First-principles data

formula  space group  case  functional  remark  result  observed
zinc-blende SnC  F-43m  -  r2SCAN+rVV10  -  G_VRH 93.10 GPa; Young's modulus (Voigt–Reuss–Hill average) 228.6 GPa; C11 219.1 GPa; C12 100.2 GPa; C44 125.8 GPa  -
NbP  I4₁md, no. 109  -3% biaxial strain in (110), no Poisson relaxation  PBEsol  without LO-TO splitting  highest Γ-point phonon frequency 432 1/cm  unstrained NbP (I41md): highest zone-centre phonon = 391 cm⁻¹ (single crystal, Raman at room temperature)
Ag3Cu2NiSn2  Amm2  -0.75% biaxial strain in the (010) plane  r2SCAN  -  density of states within about 0.2 eV of the Fermi energy 0.390 states/eV per atom  -
SiGeO4  P21  -  r2SCAN  -  a-axis lattice constant 4.951 angstrom; lattice parameter b 8.370 angstrom; c lattice constant 5.098 angstrom; crystallographic density Dx 2.960 g/cm3; mean nearest-neighbour distance 1.632 angstrom; interaxial angle β in the conventional cell 119.0 °  -
ferroelectric NaNO₂  -  [001]–[100] shear strain: +4.5%  PBEsol  -  calculated min. direct gap 2.487 eV  unstrained NaNO2 (Imm2): optical gap = 3.14 eV (293 K)
SnGePb₁₂  R3m, no. 160  -  PBE  -  density of states within about 0.4 eV of the Fermi energy 0.298 states/eV per atom  -
SrSnO₂  P2₁/m, no. 11  -  LDA  -  directional harmonic mean hole mass ⟨1/mh*⟩⁻¹ 3.143 m₀; G_VRH 15.94 GPa; Young's modulus (Voigt–Reuss–Hill average) 41.41 GPa; VRH Poisson's ratio 0.299; polycrystalline longitudinal elastic wave velocity vl 3.235 km s⁻¹  -
Hf3ZrS6Se2  Pm  +3% biaxial strain in the (001) plane  LDA  -  effective mass of electrons 0.51 m₀  -
GeSi₂N₄  Cc, no. 9  -  GFN1-xTB (tight binding)  doubtful  directional harmonic mean hole mass ⟨1/mh*⟩⁻¹ 2.763 m₀  -
Ti₄W₂CN  P3̄m1, no. 164  -  SevenNet-0 (machine-learned potential)  -  B0 220 GPa  -
AuAsZr₂O₆  P4/mmm, no. 123  -  PBEsol  -  calculated Eg 0.0 eV  -
In₂GaAlP₄  R3m, no. 160  -  PBE+D3(BJ)  -  calculated min. direct gap 0.835 eV  -
ScAlO₃  R32, no. 155  -  optB86b-vdW  doubtful  effective mass of electrons 1.95 m₀  -
WMoO₆  -  nanosheet  PBEsol  doubtful  electron affinity χ 7.0 eV  -
ZrTiSi₄  P2/c, no. 13  -  PBEsol  -  volume per atom 15 Å³ per atom  -
NaLiFe2As2  P4mm  -  PBE  -  density of states within about 0.2 eV of the Fermi energy 0.569 states/eV per atom  -
TiPt₃S₆Se₂  P3m1, no. 156  (0001) biaxial strain, ε = -2.4%  PBE+D3(BJ)  -  volume per atom 18 Å³ per atom  -
La2ScAlO6  R-3  -  LDA  without LO-TO splitting  highest Γ-point phonon frequency 743 1/cm  -
polarite (BiPd)  -  (100) biaxial strain, ε = +0.8%  WC  -  density of states within about 0.4 eV of the Fermi energy 0.444 states/eV per atom  -
Co3Ni3Cd2N2  P4mm  -  PET-OMat-S (machine-learned potential)  without LO-TO splitting  highest Γ-point phonon frequency 581 1/cm  -
PbGeCSi  P3m1, no. 156  (0001) biaxial strain, ε = -2.4%  PW91  doubtful: it includes the strain energy of another functional's geometry  elastic strain energy 30.99 meV atom⁻¹  -
HfZrGe2O8  I-4  -  SevenNet-l3i5 (machine-learned potential)  without LO-TO splitting  highest Γ-point phonon frequency 747 1/cm  -
Ga2PN  P-4m2  at 4 GPa  PBE+D4  -  calculated Eg 0.0 eV  -
Be₂NiCdAl₂  Pm, no. 6  12 GPa  PBEsol  -  calculated Eg 0.0 eV  -
YSc₂In₂N₅  I4/mmm, no. 139  -  r2SCAN  -  relative energy E_rel (reference: I4mm ordering) -9.872 meV atom⁻¹  -
α-quartz SiO2  P3121  -  GW (G0W0 from PBEsol)  -  calculated Eg 8.7 eV  band gap = 9.0 eV (quartz, approximate)
Cu9In2Sn  P-3m1  -  PET-OMat-S (machine-learned potential)  -  B0 108 GPa  -
Cu2AlGaO4  P-3m1  -  PBE  -  volume per atom 11 Å³ per atom  -
InGaY₂N₄  P4̄2m, no. 111  -  PET-OMAD-S+D3(BJ) (machine-learned potential)  -  heat of formation -0.9 eV per atom  -
SrMgSe2  R-3m  -2.25% biaxial strain in the (0001) plane, other dimensions held  HSE06@PBE  -  calculated min. direct gap 3.603 eV  -
L12 TiPt3  Pm-3m  on the lattice of TiAl3  PBEsol  -  polycrystalline longitudinal elastic wave velocity vl 4.608 km s⁻¹; S-wave velocity of the polycrystalline material 2.513 km s⁻¹; Debye temperature from elastic constants 335.4 K  -
InGa₅As₅Sb  P3m1, no. 156  (0001) biaxial strain, ε = +1.2%  r2SCAN  -  strain perpendicular to the (0001) plane -0.455 %  -